DFT (r2SCAN) gives tetragonal zircon VBiO$_4$ a computed energy gap of 2.8 eV. DFT (r2SCAN) gives tetragonal AlAg$_3$ (I4/mmm, tetragonal) an atomic volume of 17 Å^3/atom. DFT (PBEsol) gives rhombohedral MoWTaN$_3$ (R3, rhombohedral) a bulk modulus B$_0$ of 380 GPa. GAM gives LiHg2TlSe2S2 (C2) an atomic volume of 29 Å^3/atom. DFT (PBEsol) gives trigonal Ga$_3$InSb$_4$ (P3m1, trigonal) a G$_{Hill}$ of 25.26 GPa, an aggregate Young's modulus Y (VRH) of 64.47 GPa, an elastic tensor component C$_{11}$ of 83.19 GPa, an elastic tensor component C$_{12}$ of 33.43 GPa, an elastic tensor component C$_{13}$ of 24.43 GPa and an elastic tensor component C$_{33}$ of 101.1 GPa. DFT (PBEsol) predicts that tetragonal RhIrMo$_2$ (I4/mmm, tetragonal) has a direction-averaged ρλ of 7.362 10⁻¹⁶ Ω m², a ρ$_{0λ}$ within the basal plane of 6.977 10⁻¹⁶ Ω m², a c-axis resistivity scaling figure of merit (ρ$_{0λ}$) of 8.278 10⁻¹⁶ Ω m², a Voigt-Reuss-Hill Poisson ratio ν$_{VRH}$ of 0.263, a longitudinal wave velocity of the polycrystalline aggregate of 6.309 km/s and a transverse wave speed c$_T$ in a polycrystalline solid of 3.579 km/s. DD-r2SCANH gives orthorhombic Al$_2$GaScN$_4$ (Pmm2, orthorhombic) a computed smallest direct gap of 4.439 eV. DFT (r2SCAN) predicts that Ga4AlBN6 (R3) (+2% uniaxial strain along [0001]) has a lowest optical phonon frequency at Γ (imaginary shown as negative) of 164.0 cm-1, an average ε$_∞$ of 5.224, an orientationally averaged refractive index in the long-wavelength limit of 2.286 and a Δn (n$_e$ − n$_o$) of 0.093. PET-OMat-S (machine-learned potential) predicts that tetragonal MnV$_2$ (I4/mmm, tetragonal) has a bulk modulus B$_0$ of 213 GPa. r2SCAN+rVV10 gives monoclinic W$_4$SeTe$_7$ (Cm, monoclinic) (+1.6% [001] uniaxial strain, lateral dimensions fixed) an average distance from each atom to its closest neighbor of 2.680 angstrom, a distance from tellurium to the closest atom in its first coordination shell of 2.718 angstrom and a maximum first-shell Te–neighbour separation r$_{max}$ of 2.752 angstrom. PBEsol on HSE06 bands + spin-orbit coupling predicts that trigonal Sr$_3$SeTe$_2$ (P-3m1, trigonal) has a spherically averaged electron mobility μ$_n$ (300 K) of 59.12 cm²/Vs, a basal-plane component of the electron mobility tensor at room temperature of 59.16 cm²/Vs, an electron mobility along the c axis at room temperature of 59.04 cm²/Vs, a directionally averaged hole mobility at room temperature of 41.07 cm²/Vs, a μ$_h$,ab (300 K) of 49.00 cm²/Vs and a c-axis μ$_p$ at room temperature of 25.21 cm²/Vs. DFT (r2SCAN) gives rhombohedral Mn$_2$Sr$_2$BaO$_8$ (R3m, rhombohedral) a net magnetization of 0.3 μ_B/atom. DFT (r2SCAN) gives monoclinic BiInS$_2$ (P2/c, monoclinic) an atomic volume of 26 Å^3/atom. DFT (r2SCAN) predicts that rhombohedral ZnMg$_5$ (R32, rhombohedral) has a resistivity ρ at 300 K of 7 μΩ cm. BEEF-vdW predicts that cubic PbIn$_3$ (Pm-3m, cubic) has a G$_{Hill}$ of 7.53 GPa, an aggregate Young's modulus Y (VRH) of 20.88 GPa, an elastic tensor component C$_{11}$ of 36.37 GPa, an elastic tensor component C$_{12}$ of 27.68 GPa, an elastic tensor component C$_{44}$ of 10.88 GPa and a Voigt-Reuss-Hill Poisson ratio ν$_{VRH}$ of 0.386. N12 gives rhombohedral B$_2$Al$_5$As$_4$Sb$_3$ (R3m, rhombohedral) a bulk modulus B$_0$ of 72 GPa. DFT (r2SCAN) predicts that monoclinic CdZn$_2$MgS$_2$Se$_2$ (Pm, monoclinic) has an average electron effective mass of 0.17 m_e. DFT (r2SCAN) predicts that rhombohedral CdCaSe$_2$ (R-3m, rhombohedral) has a lowest optical phonon frequency at Γ (imaginary shown as negative) of 84.46 cm-1, an average lattice thermal conductivity at room temperature of 1.717 W/(m·K), an in-plane (⊥ c) lattice thermal conductivity at room temperature of 1.670 W/(m·K), a c-axis component of the lattice thermal conductivity tensor at room temperature of 1.810 W/(m·K) and a directionally averaged lattice thermal conductivity at room temperature without isotope scattering of 1.732 W/(m·K). DFT (PBEsol) gives tetragonal InPtRhZr (I-4m2, tetragonal) an electronic density of states near the Fermi level (within about 0.2 eV) of 0.413 states/eV per atom, an average electron speed at the Fermi level of 2.309 10⁵ m/s, a G$_{Hill}$ of 62.74 GPa, an aggregate Young's modulus Y (VRH) of 169.2 GPa, an elastic tensor component C$_{11}$ of 222.9 GPa and an elastic tensor component C$_{12}$ of 160.1 GPa. HSE06+D3(BJ) gives monoclinic N$_3$SO$_2$F (Cc, monoclinic) (remark: without LO-TO splitting) a maximum zone-center phonon frequency (no LO-TO splitting) of 2354 cm-1. MACE-MPA-0 (machine-learned potential) gives rhombohedral Al$_2$Bi$_2$SrO$_7$ (R32, rhombohedral) a lowest optical phonon frequency at Γ (imaginary shown as negative) of -44.74 cm-1. rVV10 gives Hf3MoSSe5Te2 (Pm) an electronic density of states near the Fermi level (within about 0.4 eV) of 0.484 states/eV per atom and a mixing energy relative to Mo$_4$SSe$_5$Te$_2$ and Hf$_4$SSe$_5$Te$_2$ in the Pm structure of 26.89 meV/atom. DFT (LDA) predicts that W2Nb2Si3Ge (Pm) has an electronic density of states near the Fermi level (within about 0.2 eV) of 0.484 states/eV per atom. TASK gives Hf2TiS4Se2 (P3m1) a computed energy gap of 0.7 eV. MACE-MPA-0 (machine-learned potential) predicts that Sr2ZnO3 (Pnma) has an atomic volume of 15 Å^3/atom. DFT (LDA) gives trigonal Mg$_2$B (P-3m1, trigonal) an electronic density of states near the Fermi level (within about 0.2 eV) of 0.263 states/eV per atom. DFT (r2SCAN) predicts that tetragonal BaO$_2$ (+1.5% [001] uniaxial strain, lateral dimensions fixed) (remark: doubtful: two programs disagree under PBEsol) has a distance from barium to the closest atom in its first coordination shell of 2.738 angstrom. BEEF-vdW predicts that tetragonal Sn$_2$SSe (I4$_1$/amd, tetragonal) (remark: without LO-TO splitting) has a maximum zone-center phonon frequency (no LO-TO splitting) of 154 cm-1. HISS predicts that tetragonal Ni$_5$SbTe$_2$ (I4/mmm, tetragonal) has an electronic density of states near the Fermi level (within about 0.2 eV) of 0.339 states/eV per atom. AFQMC gives BSeCl (Amm2) an energy of cohesion of 3.861 eV atom⁻¹. DFT (r2SCAN) gives monoclinic RuPSe (P2$_1$/c, monoclinic) (+1.5% biaxial strain parallel to (001)) a lowest optical phonon frequency at Γ (imaginary shown as negative) of 135.7 cm-1. hybrid DFT (HSE06) gives chalcopyrite InLiSe$_2$ a computed smallest direct gap of 2.574 eV. Experimentally, InLiSe2 (Pna21) has a band gap of 2.83 eV (300 K, UV-vis-NIR transmission).